At the DD-RSH-CAM level, orthorhombic strontium dioxide in Cmcm shows a computed minimum direct band gap of 7.602 eV.
According to r2SCAN+D3(BJ), In6ZnGeN8 in P-42m (remark: doubtful: the gap is so narrow that the bands may be crossed or inverted) has a computed minimum direct band gap of 0.030 eV.
At the HSE06 level, orthorhombic ordered Ge0.25Si0.75 in Pmma (uniaxial strain ∥ [100]: -1%) shows a computed minimum direct band gap of 1.121 eV.
At the HSE06 level, Sr2CaGaN3 in P4/mmm shows a computed minimum direct band gap of 0.363 eV.
According to HSE06, monoclinic GaB3Sb2As2 in Cm has a computed minimum direct band gap of 0.682 eV.
According to DSH, BaCN2 in R-3m has a computed minimum direct band gap of 6.464 eV.
According to HISS, trigonal Zr2PtS2Se4 in P3m1 has a computed minimum direct band gap of 1.649 eV.
According to HISS, ferroelectric LiNbO3 in R3c (+1.2% shear strain between [0001] and [1-100]) has a computed minimum direct band gap of 5.833 eV. Experiment gives unstrained LiNbO3 (R3c) a smallest direct gap of 3.9 eV (single crystal, 298 K, direct transition).
At the GW (G0W0@HSE06) level, HgBeZn2S2Se2 in P2 shows a computed minimum direct band gap of 2.439 eV.
At the r2SCAN+D4 level, rhombohedral CS14 in R-3m (P = 1.5 GPa) shows a computed minimum direct band gap of 2.674 eV.
At the HSE06 level, 2H-MoTe2 in P63/mmc (+2% uniaxial strain along [0001]) shows a computed minimum direct band gap of 1.436 eV. Measurements on MoTe2 (P63/mmc) find a smallest direct gap of 1.06 eV (roughly, as the A exciton's energy, at an unstated temperature, by spectroscopic ellipsometry, on exfoliated multilayer flakes).
At the HSE06 level, Mg2Cd4ZnSe7 in R3m shows a computed minimum direct band gap of 1.882 eV.
According to evGW0@r2SCAN, monoclinic SrScS2Cl in C2/m has a computed minimum direct band gap of 4.588 eV.
According to GFN1-xTB (tight binding), orthorhombic B5N3PAs in Imm2 has a computed minimum direct band gap of 2.899 eV.
According to r2SCANh, orthorhombic MgCdZn2Te4 in Amm2 has a computed minimum direct band gap of 2.218 eV.
According to DD-PBE0, trigonal beryllium monosulfide in P-3m1 ((0001)-plane biaxial strain: -3%, cell clamped out of plane) has a computed minimum direct band gap of 6.554 eV.